Computed values

## AlSb (F-43m), +2% biaxial strain in the (111) plane
HSE06 results
theoretical band gap: 1.4 eV
experiment: unstrained AlSb (F-43m): band gap = 1.6 eV

## rocksalt zirconium nitride (Fm$\bar{3}$m, cubic), applied [001]–[110] shear of +2.25%
HSE06 results
lowest optical phonon at the zone centre (negative if imaginary): 504.6 cm⁻¹

## BaCa2Br6 (P-31m), +2.4% uniaxial strain along [0001], other dimensions held
r2SCAN results
lowest optical phonon at the zone centre (negative if imaginary): 29.83 cm⁻¹

## trigonal Al$_{2}$NP (P3m1, trigonal), pressurized to 5 GPa
r2SCAN results
volume: 14 Å³ per atom

## Au (gold), -0.75% uniaxial deformation along [111]
r2SCAN+D4 results
remark: doubtful: the k-mesh, or the interpolation on it, may be too coarse
volume: 17 Å³ per atom
experiment: unstrained Au (Fm-3m): volume = 16.88 Å³/atom (293 K, diffraction)

## orthorhombic BiSc$_{4}$Sb$_{3}$ (Cmmm, orthorhombic)
mBEEF results
density of states within about 0.2 eV of the Fermi level: 0.155 states/eV per atom

## orthorhombic MoP$_{2}$ (molybdenum diphosphide) (Cmc2$_{1}$, orthorhombic), -1.5% uniaxial deformation along [100]
r2SCAN-L results
theoretical band gap: 0.0 eV
experiment: unstrained MoP2 (orthorhombic Cmc21): band gap = 0 eV (metallic, no gap)

## tetragonal InY$_{2}$La (P4/mmm, tetragonal)
PBEsol results
elastic Debye temperature: 227.8 K